Simulation summary

formula  space group  system  experiment  theory  remark  result
Hg5Zn2Se3Te4  R3m  in the unit cell of Cd5Zn2Se3Te4  -  DFT-LDA  -  theoretical band-gap energy 0.0 eV
ordered Sc2S1.5Te1.5  Cm  -  -  B3LYP  -  theoretical band-gap energy 1.4 eV
LaIrCoO6  P312  pressure: 4 GPa  -  r2SCAN meta-GGA  -  density of states within about 0.2 eV of the Fermi energy 0.158 states/eV per atom; spin polarisation in the vicinity of the Fermi level -4.26 %; largest local magnetic moment (spin contribution) 1.351 μ_B
TiAlN2  Pmmn  -  -  r2SCAN meta-GGA  -  atomic volume 11 A^3/atom
Hg8Ag  I4/mmm  -  -  PET-OMAD-S (machine-learned potential)  doubtful: it relaxed to a cell whose proportions differ from the given one's by over 8%  formation enthalpy 0.0 eV per atom
CaMn2N3  Cmcm  -  -  r2SCAN meta-GGA  -  theoretical band-gap energy 0.0 eV
Mo4AuGeC2  P-6m2  under uniaxial strain of -2.4% in the [11-20] direction, other dimensions fixed  -  HISS  -  density of states within about 0.2 eV of the Fermi energy 0.368 states/eV per atom; strain energy per atom 9.780 meV per atom; uniaxial tensile stress (negative in compression) -10.15 GPa
Sb3Al5PAs7  R3m  -  -  MACE-MPA-0 (machine-learned potential)  -  atomic volume 28 A^3/atom
ZrCoSi3  Cmmm  -  -  PET-OMat-S (machine-learned potential)  -  Voigt–Reuss–Hill shear modulus 87.58 GPa; Young's modulus E in the Hill approximation 218.7 GPa; Poisson's ratio from the Hill-averaged bulk and shear moduli 0.248; longitudinal acoustic velocity (polycrystalline average) 7.111 km s⁻¹; transverse wave speed c_T in a polycrystalline solid 4.115 km s⁻¹; elastic Debye temperature θ_D 550.8 K
ordered Sb2S0.5Se2.5  C2/m  -  -  PET-OMAD-S (machine-learned potential)  -  atomic volume 27 A^3/atom
CsMnC3N3  Fm-3m  under uniaxial strain of -2.25% in the [111] direction, other dimensions fixed  -  DFT (PBEsol)  -  density of states within about 0.4 eV of the Fermi energy 0.229 states/eV per atom; spin polarisation in the vicinity of the Fermi level -89.50 %; largest local magnetic moment (spin contribution) 1.443 μ_B; strain energy per atom 2.744 meV per atom; uniaxial tensile stress (negative in compression) -2.365 GPa
C3HClTe3  P2_1/c  -  -  DD-r2SCANH  -  theoretical minimum direct band gap 1.879 eV
Ni6PtGe4  P3m1  -  -  PET-OMat-S (machine-learned potential)  -  formation enthalpy -0.2 eV per atom
BaTiSe3  P6_3/mmc  -  -  r2SCAN meta-GGA  doubtful  density of states within about 0.2 eV of the Fermi energy 0.271 states/eV per atom
pyrochlore Lu2V2O7  Fd-3m  spins alternating (001) planes  Lu2V2O7 (Fd-3m): net moment 0.176 μB/atom (at 5 K, by magnetisation measurements, on a polycrystal)  r2SCAN-L  -  net magnetic moment μ 0.0 Bohr magnetons per atom
Mn2P2O7  P2_1/c  -  -  MS1  doubtful: it includes the strain energy of another functional's geometry  formation enthalpy -2.2 eV per atom